GGA-PBE run on tetragonal GeO2 finished: calculated direct gap Eg,dir = 1.136 eV [expt.: band gap = 4.68 eV (rutile)]
MACE-MPA-0 (machine-learned potential) run on La2RuAlO6 in P4/mmm, at 4 gigapascals finished: average volume per atom = 11.7 Å^3/atom
GGA-PBE run on Pb2NbSnO6 in P4/mmm (remark: without LO-TO splitting) finished: highest optical phonon frequency at Γ = 606 1/cm
GGA-PBE run on L10 CoPt in P4/mmm finished: C12 = 96.94 GPa, C13 = 157.4 GPa, C33 = 305.7 GPa, C44 = 130.4 GPa, largest atomic spin magnetic moment = 1.905 μB, Hill-averaged Poisson ratio = 0.287 [expt.: ordered moment = 1.7 μB (for Co, on a powder)]